DFT results

At the OFR2 level, Pb₂CaS₃ [P3̄m1, no. 164] shows a volume of 24.9 Å³ per atom.
According to rVV10, SnPdSe₄ [P2₁/c, no. 14] (remark: without LO-TO splitting) has a highest zone-center phonon frequency of 193 cm⁻¹.
At the PET-OMat-S (machine-learned potential) level, Ni₃CoCa₂ [C2/m, no. 12] (in the unit cell of Ca₂CoPt₃) shows a bulk modulus of 43 GPa.
According to OFR2, CaBaSi₄ [P6/mmm, no. 191] (remark: doubtful: it includes the strain energy of another functional's geometry) has a formation energy of -0.36 eV per atom.
According to r²SCAN, PtEu [P6₃/mmc, no. 194] has a net magnetic moment of 3.50 μB per atom.
At the GGA-PBEsol level, TaTl₂NaSe₄ [I4̄2m, no. 121] shows a shear modulus (Hill average) of 7.20 GPa, a Young's modulus (Hill average) of 19.69 GPa, an elastic constant C11 of 50.37 GPa, an elastic constant C12 of 14.71 GPa and an elastic constant C13 of 13.25 GPa.
At the r²SCAN level, Cd₆BeS₇ [R3m, no. 160] shows a mean electron effective mass of 0.18 electron masses.
According to rev-vdW-DF2, B1 SrO has a mean electron effective mass of 0.51 electron masses. In the lab, SrO (Fm-3m) shows an electron mass of 0.77 m_e (polaron, Hall mobility).
At the GGA-PBEsol level, Sc₂SbSe [R3̄m, no. 166] shows an elastic Debye temperature of 341.4 K.
At the r2SCAN-L level, MgLuCu2 [Cmcm] (remark: doubtful: it includes the strain energy of another functional's geometry) shows a formation energy of -0.14 eV per atom.
At the DFT-LDA level, CrScO₄ [Cmcm, no. 63] (remark: doubtful: it includes the strain energy of another functional's geometry) shows an energy relative to the I41/amd structure of 44.32 meV/atom.
At the optB88-vdW level, CrMo₆Nb [Cmmm, no. 65] shows a density of states within about 0.2 eV of the Fermi level of 0.676 states/eV per atom.
According to MACE-MPA-0 (machine-learned potential), SnIn₂Ag₄Sb [Pm, no. 6] (remark: doubtful: it relaxed to a cell whose proportions differ from the given one's by over 8%) has a lowest optical phonon at the zone centre (negative if imaginary) of 34.94 cm⁻¹.
According to BEEF-vdW, MnAcTeO₆ [P3̄1c, no. 163] (remark: doubtful: the average over energy may be far from the value at the Fermi level itself, and can even change the other way) has a density of states within about 0.4 eV of the Fermi level of 0.283 states/eV per atom.
At the PET-OMat-S (machine-learned potential) level, CrCoPd6 [P4/mmm] (remark: not the ground state) shows a shear modulus (Hill average) of 65.49 GPa, a Young's modulus (Hill average) of 164.5 GPa, an elastic constant C11 of 223.8 GPa, an elastic constant C12 of 26.52 GPa, an elastic constant C13 of 85.69 GPa and an elastic constant C33 of 167.5 GPa.
At the AM05 level, Nb2Co3Cu [R-3m] (remark: doubtful: it includes the strain energy of another functional's geometry) shows a formation energy of -0.08 eV per atom.
At the TPSS level, orthorhombic tridymite (SiO2) [C2221] (remark: doubtful) shows a hole mass (harmonic mean over directions) of 2.147 m_e.
According to HSEsol, Ni₄Pt₄RuFe [P4mm, no. 99] (+1.5% (110) biaxial strain, out-of-plane dimension fixed) has a theoretical band gap of 0.00 eV.
At the r²SCAN level, Li₃AuCa [I4mm, no. 107] shows a formation energy of -0.33 eV per atom.
At the AM05 level, GaIn₂Mg₃Ca₃ [P6̄2m, no. 189] shows a volume of 25.8 Å³ per atom.
According to r2SCAN+D3(BJ), 1T-NbS₂ [P3̄m1, no. 164] (uniaxially strained by +1.2% along [11̄00]) has a lattice constant a of 3.393 Å, a lattice constant c of 5.853 Å, a density of 4.502 g/cm³, a mean distance to the nearest neighbour of 2.472 Å, a shortest distance from S to its first shell of neighbours of 2.472 Å and a longest distance from S to its first shell of neighbours of 2.477 Å. In experiments on NbS2 (P-3m1), a = 3.42, c = 5.938 Å (film, 293 K, synchrotron powder XRD). In experiments on unstrained NbS2 (rhombohedral, R3m), the density is 4.4 g/cm³ (298 K).
According to DFT-LDA, Cu3GaS6 [Cmmm] (remark: doubtful: it includes the strain energy of another functional's geometry) has a formation energy of -0.17 eV per atom.
According to DD-r2SCANH, CaB₂O₄ [Cccm, no. 66] has an onset of strong absorption (10 per μm) of 11.45 eV, a reflectance at 589 nm of 5.111 %, a refractive index at 589 nm of 1.584, an extinction coefficient at 589 nm of 0.000, a refractive index at 193 nm of 1.661 and an extinction coefficient at 193 nm of 0.000.
At the r²SCAN level, Al₅Ni₄Pt [P4/m, no. 83] (-1% equibiaxial strain in (001)) shows a strain normal to the (001) plane of 1.588 %.